Calculated properties

Task: estimate the r2SCAN+rVV10 result for SnBiSbS4 (R3m) (same cell size and shape as SnBiSbSe4).
Answer: calculated band gap 0.00 eV

Task: estimate the DFT-HSE06 result for geikielite (magnesium titanate).
Answer: calculated band gap 5.24 eV
Experiment gives it a band gap of 3.7 eV (geikielite).

Task: estimate the PBE+rVV10L result for InGaS2 (P-6m2) (-1% biaxial strain in the (0001) plane).
Answer: calculated band gap 1.19 eV

Task: estimate the PW91 result for RbAlF4 (P4/mbm).
Answer: calculated band gap 7.35 eV

Task: estimate the DFT-PBE result for matlockite-type BaFI (P4/nmm).
Answer: calculated band gap 4.08 eV

Task: estimate the PBE0@PBE result for Cs2O6IBr (Cm) (-3% biaxial strain in the (001) plane, other dimensions held).
Answer: calculated band gap 4.85 eV

Task: estimate the DFT-PBEsol result for Hf2ZrNbO8 (Amm2) (under uniaxial strain of +1.5% in the [100] direction).
Answer: calculated band gap 0.00 eV

Task: estimate the DFT-r2SCAN result for Ta2Nb4C3 (C2/m) (C2/m atomic arrangement with 44% mixed pairs).
Answer: calculated band gap 0.00 eV

Task: estimate the DFT (LDA) result for TiSi3O8 (P3m1) (biaxially strained by +4.5% in the (10-10) plane).
Answer: calculated band gap 3.63 eV

Q: What does DFT-HSE06 give for Pb2Se2VO8Cl (P21) (at 6 GPa)?
A: The calculated band gap is 2.03 eV.
As measured, Pb2Se2VO8Cl (monoclinic) at ambient pressure has a band gap of 2.41 eV.

Q: What does revTPSS give for Zn4Ga2O7 (P63/mmc)?
A: The calculated band gap is 0.95 eV.

Q: What does GW (G0W0@PBE) give for LiI (P63mc) (-1.5% biaxial strain in the (0001) plane)?
A: The calculated band gap is 6.40 eV.
In the lab, LiI (P63mc) shows an optical gap of 6.12 eV (film, exciton spectrum).